YLuCl₂Br₄ [C2] | DFT (LDA) (remark: doubtful: it includes the strain energy of another functional's geometry) | formation enthalpy -2.27 eV per atom
cubic gallium nitride | DFT-HSE06 | V/N 11.4 Å³/atom [experimental value: GaN (P63mc): volume = 11.52 Å³/atom (diffraction)]
Nb₅Au [Cmmm] | DFT-PBEsol | V/N 17.3 Å³/atom
SrAg₆As₂ [P4/mmm], neutral arsenic monovacancy, 36 atoms per supercell, pure elements as reference | DFT-HSE06 (remark: doubtful: it includes the strain energy of another functional's geometry) | ΔEf 0.59 eV
Li₂Mg₂BiAs [P4̄m2], cadmium on the magnesium site, site fraction 1/8 | WC (remark: doubtful: it includes the strain energy of another functional's geometry) | substitution energy 0.72 eV
Sc₂AsS [R3̄m] | AM05 | DOS near EF (about ±0.4 eV) 0.403 states/eV per atom
Nb₅CoRu₅Pt [Imm2] | DFT-PBEsol | formation enthalpy -0.24 eV per atom
Pb7S3Se3Te [P1], Bi substituting for Pb (site 2 of 7), 1 in 14 | AM05 (remark: doubtful: it includes the strain energy of another functional's geometry) | substitution energy 0.84 eV